Calculated properties

Within r2SCAN+rVV10, TiMo4STe9 [Cm, no. 8] is found to have a theoretical density of 6.997 g/cm3, a mean NN distance of 2.647 Å, a unit cell dimension a of 23.27 Å, a cell parameter along the b axis of 3.521 Å, a lattice parameter c of 9.403 Å and a β (conventional cell) of 96.60 °. NiVLa2O6 [R-3, no. 148] (+1% biaxial strain in the (0001) plane, other dimensions held) was studied in HSE06 (remark: not the ground state), where its magnetic moment per atom equals 0.30 Bohr magnetons per atom. Zr2CoGe2 [C2/m] was studied in MACE-MPA-0 (machine-learned potential) (remark: without LO-TO splitting), where its highest optical phonon frequency at Γ equals 300 cm-1. Within PBE0+SOC, UCs2O4 [I4/mmm, no. 139] (+2.25% biaxial strain in the (001) plane) is found to have a computed minimum direct band gap of 4.208 eV. Within r2SCAN, IrNi5CuPd [Immm] is found to have a D(E) averaged from about 0.2 eV below to about 0.2 eV above EF of 1.058 states/eV per atom, a near-EF spin polarization of -50.36 % and a highest spin moment of any atom of 0.756 Bohr magnetons. Within r2SCAN+SOC, WSnSSe3 [Pm, no. 6] is found to have a computed energy gap of 0.00 eV. ZnAg4La5 [P4/mmm, no. 123] was studied in PET-OMAD-S (machine-learned potential) (remark: doubtful: it relaxed to a cell whose proportions differ from the given one's by over 8%; without LO-TO splitting), where its highest optical phonon frequency at Γ equals 121 cm-1. Ni7Co [I4/mmm, no. 139] was studied in PBEsol, where its volume equals 10.4 A^3/atom. γ-In4Au9 was studied in PBEsol, where its computed energy gap equals 0.00 eV. Sb2Ga2Se3Te3 [P2/m, no. 10] was studied in TASK, where its D(E) averaged from about 0.2 eV below to about 0.2 eV above EF equals 0.313 states/eV per atom. ZrNAt [Pmmn, no. 59] was studied in PET-MAD-S 1.6+D3(BJ) (machine-learned potential), where its arithmetic mean of the Voigt and Reuss shear moduli equals 27.53 GPa, its VRH-averaged elastic modulus E equals 67.82 GPa and its ν (Hill average) equals 0.232. SnMgAs2O8 [C2/m, no. 12] (on the lattice of MgSnP2O8) was studied in r2SCAN, where its effective mass of electrons equals 0.39 m_e. Within r2SCAN+D3(BJ), C6I6 [P2_1/c, no. 14] (-2.25% biaxial strain in the (001) plane) is found to have a volume of 24.6 A^3/atom. As measured, unstrained C6I6 (P21/c) has a volume of 25.07 Å³/atom (100 K, diffraction). Within r2SCAN, GaPd [Pnma, no. 62] (remark: doubtful: it relaxed to a cell whose proportions differ from the given one's by over 8%) is found to have a D(E) averaged from about 0.4 eV below to about 0.4 eV above EF of 0.342 states/eV per atom. In5GaN3Sb3 [Pmm2, no. 25] was studied in PBEsol, where its D(E) averaged from about 0.4 eV below to about 0.4 eV above EF equals 0.253 states/eV per atom. UCs2S4 [I4/mmm, no. 139] was studied in r2SCAN, where its volume equals 33.8 A^3/atom.